Boltzmann equation in r²SCAN predicts that α-GaN has a fraction of the phonon thermal conductivity carried by interband tunneling at room temperature (r2SCAN BTE) of 0.00 %, a lattice thermal conductivity anisotropy ratio κ_max/κ_min at room temperature (BTE, r2SCAN) of 1.01, a lattice thermal conductivity along the least conductive direction at room temperature (BTE, r2SCAN) of 229.82 W/m-K, a mean fractional phonon linewidth at room temperature from r²SCAN Boltzmann transport calculations of 0.20 % and an orientationally averaged κ_lat at room temperature from r2SCAN of 230.7 W/m-K. In experiments on GaN (P63mc), the thermal conductivity is 210 W/(m K) (300 K).

Boltzmann equation in r²SCAN+D4 predicts that HfS2Br2 (C2/m) has a fraction of the phonon thermal conductivity carried by interband tunneling at room temperature (r2SCAN BTE) of 2.52 %, a r2SCAN BTE lattice thermal conductivity at room temperature, averaged over x, y and z of 3.55 W/m-K, a mean phonon Γ/ω (r2SCAN+vdW, 300 K) of 1.7 %, a lattice thermal conductivity along the least conductive direction at room temperature (BTE, r2SCAN) of 0.64 W/m-K and a lattice thermal conductivity anisotropy κ_max/κ_min at room temperature (dispersion-corrected r2SCAN) of 9.3.

Boltzmann equation in r²SCAN gives Mg2Li2Si5O13 (P-1, no. 2) a fraction of the phonon thermal conductivity carried by interband tunneling at room temperature (r2SCAN BTE) of 28.00 %, a lattice thermal conductivity anisotropy ratio κ_max/κ_min at room temperature (BTE, r2SCAN) of 1.36, a lattice thermal conductivity along the least conductive direction at room temperature (BTE, r2SCAN) of 2.50 W/m-K, a mean fractional phonon linewidth at room temperature from r²SCAN Boltzmann transport calculations of 2.40 % and an orientationally averaged κ_lat at room temperature from r2SCAN of 3.01 W/m-K.

Boltzmann equation in r²SCAN+rVV10 gives In2SnTe (I-42d) a fraction of the phonon thermal conductivity carried by interband tunneling at room temperature (r2SCAN BTE) of 2.45 %, a lattice thermal conductivity anisotropy ratio κ_max/κ_min at room temperature (BTE, r2SCAN) of 1.12, a lattice thermal conductivity along the least conductive direction at room temperature (BTE, r2SCAN) of 3.67 W/m-K, a mean fractional phonon linewidth at room temperature from r²SCAN Boltzmann transport calculations of 2.02 % and an average lattice thermal conductivity at room temperature (r2SCAN+rVV10) of 3.98 W/m-K.

Boltzmann equation in r²SCAN+rVV10 predicts that AlAgTe2 (I-42d, no. 122) has a fraction of the phonon thermal conductivity carried by interband tunneling at room temperature (r2SCAN BTE) of 5.58 %, a lattice thermal conductivity anisotropy ratio κ_max/κ_min at room temperature (BTE, r2SCAN) of 1.11, a lattice thermal conductivity along the least conductive direction at room temperature (BTE, r2SCAN) of 1.43 W/m-K, a mean fractional phonon linewidth at room temperature from r²SCAN Boltzmann transport calculations of 2.72 % and a r2SCAN BTE lattice thermal conductivity at room temperature, averaged over x, y and z of 1.53 W/m-K.

Boltzmann equation in r²SCAN+rVV10 gives CuBiTe2 (Pnma, no. 62) a fraction of the phonon thermal conductivity carried by interband tunneling at room temperature (r2SCAN BTE) of 6.08 %, a lattice thermal conductivity anisotropy ratio κ_max/κ_min at room temperature (BTE, r2SCAN) of 2.72, a lattice thermal conductivity along the least conductive direction at room temperature (BTE, r2SCAN) of 0.66 W/m-K, a mean fractional phonon linewidth at room temperature from r²SCAN Boltzmann transport calculations of 3.13 % and a r2SCAN BTE lattice thermal conductivity at room temperature, averaged over x, y and z of 1.20 W/m-K.

Boltzmann equation in r²SCAN predicts that wurtzite-derived ZnSiN2 has a fraction of the phonon thermal conductivity carried by interband tunneling at room temperature (r2SCAN BTE) of 0.00 %, a lattice thermal conductivity anisotropy ratio κ_max/κ_min at room temperature (BTE, r2SCAN) of 1.19, a lattice thermal conductivity along the least conductive direction at room temperature (r2SCAN) of 50.7 W/m-K, a mean fractional phonon linewidth at room temperature from r²SCAN Boltzmann transport calculations of 0.80 % and a r2SCAN BTE lattice thermal conductivity at room temperature, averaged over x, y and z of 54.38 W/m-K.

Boltzmann equation in r²SCAN gives marcasite FeTe2 (Pnnm, no. 58) a fraction of the phonon thermal conductivity carried by interband tunneling at room temperature (r2SCAN BTE) of 0.34 %, a lattice thermal conductivity anisotropy ratio κ_max/κ_min at room temperature (BTE, r2SCAN) of 1.11, a lattice thermal conductivity along the least conductive direction at room temperature (BTE, r2SCAN) of 17.51 W/m-K, a mean fractional phonon linewidth at room temperature from r²SCAN Boltzmann transport calculations of 0.43 % and an orientationally averaged κ_lat at room temperature from r2SCAN of 18.4 W/m-K. As measured, it has a thermal conductivity of 3.36 W/(m K) (polycrystal, 300 K, measured total).

Boltzmann equation in r²SCAN predicts that CaSnB2O6 (R-3, no. 148) has a fraction of the phonon thermal conductivity carried by interband tunneling at room temperature (r2SCAN BTE) of 2.27 %, a lattice thermal conductivity anisotropy ratio κ_max/κ_min at room temperature (BTE, r2SCAN) of 1.69, a lattice thermal conductivity along the least conductive direction at room temperature (BTE, r2SCAN) of 7.66 W/m-K, a mean fractional phonon linewidth at room temperature from r²SCAN Boltzmann transport calculations of 1.25 % and an orientationally averaged κ_lat at room temperature from r2SCAN of 11.2 W/m-K.

Boltzmann equation in r²SCAN gives ZnCd2Se3 (Imm2, no. 44) a fraction of the phonon thermal conductivity carried by interband tunneling at room temperature (r2SCAN BTE) of 1.68 %, a lattice thermal conductivity anisotropy ratio κ_max/κ_min at room temperature (BTE, r2SCAN) of 1.12, a lattice thermal conductivity along the least conductive direction at room temperature (BTE, r2SCAN) of 5.37 W/m-K, a mean fractional phonon linewidth at room temperature from r²SCAN Boltzmann transport calculations of 2.25 %, a r2SCAN BTE lattice thermal conductivity at room temperature, averaged over x, y and z of 5.68 W/m-K and an average lattice thermal conductivity at room temperature for a grain size of 20 nm (r2SCAN) of 1.45 W/m-K. In experiments on ZnCd2Se3 (alloy, P63mc), the thermal conductivity is 2.449 W/(m K) (295 K, photopyroelectric diffusivity and effusivity).

Boltzmann equation in r²SCAN gives CaSrSi (Pnma, no. 62) a fraction of the phonon thermal conductivity carried by interband tunneling at room temperature (r2SCAN BTE) of 6.00 %, a lattice thermal conductivity anisotropy ratio κ_max/κ_min at room temperature (BTE, r2SCAN) of 1.10, a lattice thermal conductivity along the least conductive direction at room temperature (BTE, r2SCAN) of 2.33 W/m-K, a mean fractional phonon linewidth at room temperature from r²SCAN Boltzmann transport calculations of 1.70 % and a r2SCAN BTE lattice thermal conductivity at room temperature, averaged over x, y and z of 2.46 W/m-K.

Boltzmann equation in r²SCAN+rVV10 gives wurtzite CdTe a fraction of the phonon thermal conductivity carried by interband tunneling at room temperature (r2SCAN BTE) of 1.44 %, a lattice thermal conductivity anisotropy ratio κ_max/κ_min at room temperature (BTE, r2SCAN) of 1.06, a lattice thermal conductivity along the least conductive direction at room temperature (BTE, r2SCAN) of 3.86 W/m-K, a mean fractional phonon linewidth at room temperature from r²SCAN Boltzmann transport calculations of 2.98 % and a r2SCAN BTE lattice thermal conductivity at room temperature, averaged over x, y and z of 3.94 W/m-K. When CdTe (F-43m) is measured, the thermal conductivity is 6.28 W/(m K) (lattice part).

Boltzmann equation in r²SCAN predicts that chalcopyrite BeSnAs2 (I-42d) has a fraction of the phonon thermal conductivity carried by interband tunneling at room temperature (r2SCAN BTE) of 0.41 %, a lattice thermal conductivity anisotropy ratio κ_max/κ_min at room temperature (BTE, r2SCAN) of 1.11, a lattice thermal conductivity along the least conductive direction at room temperature (BTE, r2SCAN) of 24.04 W/m-K, a mean fractional phonon linewidth at room temperature from r²SCAN Boltzmann transport calculations of 0.27 % and a r2SCAN BTE lattice thermal conductivity at room temperature, averaged over x, y and z of 25.80 W/m-K.

Boltzmann equation in r²SCAN predicts that PdBiSbO6 (P312, no. 149) has a fraction of the phonon thermal conductivity carried by interband tunneling at room temperature (r2SCAN BTE) of 2.86 %, a lattice thermal conductivity anisotropy ratio κ_max/κ_min at room temperature (BTE, r2SCAN) of 1.31, a lattice thermal conductivity along the least conductive direction at room temperature (BTE, r2SCAN) of 5.86 W/m-K, a mean fractional phonon linewidth at room temperature from r²SCAN Boltzmann transport calculations of 1.00 % and a r2SCAN BTE lattice thermal conductivity at room temperature, averaged over x, y and z of 7.07 W/m-K.

Boltzmann equation in r²SCAN predicts that Ga2GeS (I-42d, no. 122) has a fraction of the phonon thermal conductivity carried by interband tunneling at room temperature (r2SCAN BTE) of 2.13 %, a lattice thermal conductivity anisotropy ratio κ_max/κ_min at room temperature (BTE, r2SCAN) of 1.01, a lattice thermal conductivity along the least conductive direction at room temperature (BTE, r2SCAN) of 9.34 W/m-K, a mean fractional phonon linewidth at room temperature from r²SCAN Boltzmann transport calculations of 1.60 % and an orientationally averaged κ_lat at room temperature from r2SCAN of 9.36 W/m-K.

Boltzmann equation in r²SCAN predicts that ZrSrSe3 (Pnma, no. 62) has a fraction of the phonon thermal conductivity carried by interband tunneling at room temperature (r2SCAN BTE) of 15.64 %, a lattice thermal conductivity anisotropy ratio κ_max/κ_min at room temperature (BTE, r2SCAN) of 2.94, a lattice thermal conductivity along the least conductive direction at room temperature (BTE, r2SCAN) of 0.84 W/m-K, a mean phonon Γ/ω (r2SCAN, 300 K) of 2.6 % and an orientationally averaged κ_lat at room temperature from r2SCAN of 1.43 W/m-K.